Simulation summary

compound & space group & case & theory & remark & result & expt. \\
\hline
InGa6As2Sb5 & R3m & - & LAK & - & density of states within about 0.4 eV of the Fermi level 0.033 states/eV per atom & - \\
ZrCo$_{2}$ & Fd$\bar{3}$m, No. 227 & - & DFT-PBE & - & density of states within about 0.4 eV of the Fermi level 1.250 states/eV per atom & - \\
δ-AuSn & P63/mmc & Pd substituting for Au, 12.5% Pd & DFT (LDA) & doubtful & density of states within about 0.4 eV of the Fermi level 0.348 states/eV per atom & - \\
ZrHfCN & R3m, No. 160 & - & DFT-PBE & - & density of states within about 0.4 eV of the Fermi level 0.241 states/eV per atom & - \\
HfNbAl$_{6}$ & C2/m, No. 12 & - & DFT-r2SCAN & - & density of states within about 0.4 eV of the Fermi level 0.255 states/eV per atom & - \\
VN & P6$_{3}$/mmc, No. 194 & - & DFT (LDA) & - & density of states within about 0.4 eV of the Fermi level 0.514 states/eV per atom & - \\
W$_{2}$As$_{2}$IBr & Pm, No. 6 & - & DFT-r2SCAN & - & density of states within about 0.4 eV of the Fermi level 0.449 states/eV per atom & - \\
VTaC$_{2}$ & P$\bar{6}$, No. 174 & - & DFT (LDA) & - & density of states within about 0.4 eV of the Fermi level 0.464 states/eV per atom & - \\
ordered Ta$_{1.5}$Nb$_{0.5}$C & P2/m, No. 10 & carbon-site boron (B$_{C}$) (site 2 of 4), 25% B doping & DFT-r2SCAN & - & density of states within about 0.4 eV of the Fermi level 0.406 states/eV per atom & - \\
ordered Hf$_{0.5}$Zr$_{1.5}$Ga & Fmm2, No. 42 & - & DFT-r2SCAN & - & density of states within about 0.4 eV of the Fermi level 0.894 states/eV per atom; energy of mixing from Zr2Ga and Hf2Ga in the I4/mcm structure 2.320 meV/atom & - \\
Pt$_{3}$CuAl$_{4}$ & R3, No. 146 & neutral copper vacancy (V$_{Cu}$), 32-site supercell & DFT-PBEsol & doubtful & density of states within about 0.4 eV of the Fermi level 0.186 states/eV per atom & - \\
InAl$_{2}$N$_{2}$P & P3m1, No. 156 & nitrogen-site germanium (Ge$_{N}$) (next to 1 Al), 1 out of 8 & BLYP & - & density of states within about 0.4 eV of the Fermi level 0.169 states/eV per atom & - \\
Fe$_{2}$B & I4/mcm, No. 140 & - & revPBE & - & density of states within about 0.4 eV of the Fermi level 0.800 states/eV per atom; spin polarisation near the Fermi level -10.40 %; largest spin moment on one atom 1.823 μB & ordered moment = 1.9 μB (tetragonal CuAl2-type, for Fe) \\
PdAu$_{2}$Ag$_{2}$Sb & P$\bar{4}$m2, No. 115 & - & DFT-PBE & - & density of states within about 0.4 eV of the Fermi level 0.397 states/eV per atom & - \\
ordered Hf$_{0.25}$Ti$_{0.75}$N & R$\bar{3}$m, No. 166 & neutral hafnium vacancy (V$_{Hf}$), 32-site supercell & DFT-PBE & - & density of states within about 0.4 eV of the Fermi level 0.363 states/eV per atom & - \\
HfZrTi2Si8 & Cm & - & DFT-r2SCAN & - & density of states within about 0.4 eV of the Fermi level 0.250 states/eV per atom & - \\
PdNiSi$_{2}$ & Pmn2$_{1}$, No. 31 & neutral nickel vacancy (V$_{Ni}$), 32-site supercell & vdW-DF & - & density of states within about 0.4 eV of the Fermi level 0.286 states/eV per atom & - \\
TaWS$_{4}$ & P$\bar{6}$m2, No. 187 & sulfur-site phosphorus (P$_{S}$) (next to 3 Ta), 1 out of 16 & rev-vdW-DF2 & - & density of states within about 0.4 eV of the Fermi level 0.351 states/eV per atom & - \\
ordered Zr$_{0.5}$Ti$_{0.5}$C & R$\bar{3}$m, No. 166 & zirconium-site yttrium (Y$_{Zr}$), 1 out of 7 & DFT-PBE & - & density of states within about 0.4 eV of the Fermi level 0.186 states/eV per atom & - \\
ZrCuSiAs & P4/nmm & neutral Cu-on-As antisite, 32-atom cell & DFT-PBEsol & - & density of states within about 0.4 eV of the Fermi level 0.239 states/eV per atom & - \\
PdAuPb4 & I422 & - & RPBE & - & density of states within about 0.4 eV of the Fermi level 0.475 states/eV per atom; highest zone-centre vibration of the computed cell 121.1 cm⁻¹ & - \\
Ag$_{2}$NiSn & P4/nmm, No. 129 & neutral silver-on-tin antisite defect (Ag$_{Sn}$), 32-site supercell & DFT-PBEsol & - & density of states within about 0.4 eV of the Fermi level 0.469 states/eV per atom & - \\
InGaNAs & R3m, No. 160 & - & DFT-r2SCAN & doubtful & density of states within about 0.4 eV of the Fermi level 0.071 states/eV per atom & - \\
Ti$_{2}$CuAl$_{3}$ & Cm, No. 8 & aluminum-site zinc (Zn$_{Al}$) (next to 4 Al, 2 Cu and 6 Ti), 16.7% Zn doping & DFT (LDA) & - & density of states within about 0.4 eV of the Fermi level 0.787 states/eV per atom & - \\